DFT results

GaS6Ti2Tl in Pmm2 | PBEsol | lattice parameter a: 4.776 angstrom | length of lattice vector b: 9.147 angstrom
MoN2Zr in P-6m2 | PET-OMAD-S (machine-learned potential) | ΔE_f: -1.12 eV atom⁻¹
TiMoSi2 in Pmn21 | r²SCAN+rVV10 (remark: doubtful: it includes the strain energy of another functional's geometry) | ΔE_f: -0.54 eV atom⁻¹
AlGa3N4 in P3m1, S atom occupying a N lattice site (S_N) (site 4 of 4), on 1 of 16 sublattice sites | SevenNet-l3i5 (machine-learned potential) | substitutional energy: 1.47 eV
1T-tin(IV) selenide in P-3m1, isolated sheet, layer number N = 1 | r2SCAN | calculated bandgap energy: 1.04 eV [measured: bulk SnSe2 (1T layered hexagonal (trigonal), P-3m1): band gap 1.0 eV (optical absorption)]
SnS2 (tin(IV) sulfide) in Fd-3m, (001) facet, 10.3 Å thick | PBE | IP: 5.96 eV [measured: SnS2 (2H polytype, hexagonal layered, P-3m1): ionisation energy 6.44 eV (single crystal, (001) face, 300 K, XPS valence band and secondary electron cut-off)]
As2Cu in Pnnm, (100) facet, 7.1 Å thick | PBE | DOS within ~0.2 eV of E_F: 0.350 states/eV per atom
MoSe4Ta in C2/m, isolated sheet, N = 3 layers | LDA | DOS within ~0.2 eV of E_F: 0.590 states/eV per atom
NbTa in Pm-3m | MACE-MPA-0 (machine-learned potential) | volume per atom: 18.3 Å³/atom
ZnWO4 (zinc tungsten oxide) in P2/c | vdW-DF | volume per atom: 11.8 Å³/atom [measured: volume 11.03 Å³/atom (diffraction)]
AgAuF4 in Fmmm, Pb substituting for Ag, 1 in 4 | SevenNet-l3i5 (machine-learned potential) | substitutional energy: -3.40 eV
N3Nb2Ti in Cmcm, Hf atom occupying a Nb lattice site (Hf_Nb) (site 1 of 2), 25% Hf-doped | r²SCAN+SOC | DOS within ~0.4 eV of E_F: 0.401 states/eV per atom
Al6AsP3Sb2 in C2 | PET-OMat-S (machine-learned potential) | G_VRH: 36.60 GPa | Hill Young's modulus E_H: 92.75 GPa | Γ-point frequency of the computational cell's topmost phonon branch: 396.6 cm⁻¹ | mixing energy relative to Al3As2Sb and Al3P2Sb in the I-4m2 structure: 1.374 meV atom⁻¹ | Voigt-Reuss-Hill Poisson ratio ν_VRH: 0.267 | Vickers hardness H_V from an empirical formula: 5.526 GPa
Au3BiIn2 in C2/m | PBE | lattice parameter a: 9.018 angstrom | length of lattice vector b: 5.388 angstrom | lattice constant c: 5.917 angstrom | theoretical density: 12.06 g cm⁻³ | nearest-neighbor distance averaged over all atoms: 2.943 angstrom | angle β between the conventional lattice vectors a and c: 99.51 °
AgBiBrCs2I5 in I4mm | HSE06@PBE | calculated bandgap energy: 1.40 eV
Li2CuO2 (dilithium cuprate) in Immm | SevenNet-l3i5 (machine-learned potential) | volume per atom: 10.1 Å³/atom [measured: volume 9.62 Å³/atom (diffraction)]
BaSn in Cmcm | PBE | volume per atom: 40.6 Å³/atom [measured: volume 38.53 Å³/atom (diffraction)]
Al2C2Mo3Ti in P3m1, neutral Al on the Mo site (Al_Mo) (site 2 of 3), 32 atoms/cell | PBE | DOS within ~0.4 eV of E_F: 0.474 states/eV per atom
CoMn2Ni12Pt in I4/mmm | r2SCAN | net spin moment: 1.17 μ_B/atom
CoNiPt2 in Pmmm | PBE (remark: without LO-TO splitting) | ω_max(Γ): 224 cm⁻¹
CO2Ti2 in I-4m2 | HSE06 | calculated lowest direct band-gap energy E_dir: 1.865 eV
β-elemental tin in I41/amd, (110) facet, 10.3 Å thick | PBEsol | nearest-neighbor distance averaged over all atoms: 2.965 angstrom | slab thickness between the outermost nuclei: 8.077 angstrom | shortest interatomic distance: 2.948 angstrom
S4Se4Si3Sn in P1 | PBEsol | mean nearest-neighbour (NN) distance of tin for a coordination number of 4: 2.490 angstrom
Ge2SSe in P21/m | r²SCAN+rVV10+SOC | electron effective mass: 0.31 m₀
AlGaN2 in P4/mmm, (110) facet, 10.3 Å thick | LDA | calculated bandgap energy: 0.52 eV
Al2GaInO6 in Cm | PBE+D3(BJ) (remark: doubtful: it includes the strain energy of another functional's geometry) | ΔE_f: -2.31 eV atom⁻¹
Ge2O8SiZr in Pm | PBEsol | electron effective mass: 0.47 m₀
CoIrSi2 in P21, (001) facet, 9.2 Å thick | r2SCAN | electron work function: 4.65 eV
SSe7 in I4/mmm | r²SCAN+rVV10 (remark: doubtful: it includes the strain energy of another functional's geometry) | ΔE_f: 0.26 eV atom⁻¹
NbAsO5 (niobyl arsenate) in P4/nmm | PBE | ΔE_f: -1.93 eV atom⁻¹
Al3Lu in P63/mmc, (10-10) facet, 10.5 Å thick | LDA (remark: doubtful: it includes the strain energy of another functional's geometry) | surface energy γ: 1.38 J/m2
GeLiNbO5 in Pnma | PBE | lattice parameter a: 7.860 angstrom | length of lattice vector b: 6.770 angstrom | lattice constant c: 7.606 angstrom [measured: a = 7.738, b = 6.706, c = 7.512 Å (diffraction, on the paper's own axes)]